## Ra2YInO5 (space group P21/m)
DFT (r2SCAN) results
formation energy: -2.77 eV per atom

## YCrSiO5 (space group C2/c)
r²SCAN+U results
ρ_calc: 4.62 g/cc
energy relative to competing phases: 43 meV/atom

## PbI2 (space group Cm)
DFT (PBE) results
atomic volume: 49.2 Å^3/atom
experimental value: PbI2 (R-3m): volume = 41.84 Å³/atom (diffraction)

## monoclinic C2N2S2 (space group No. 5)
rev-vdW-DF2 results
atomic volume: 18.5 Å^3/atom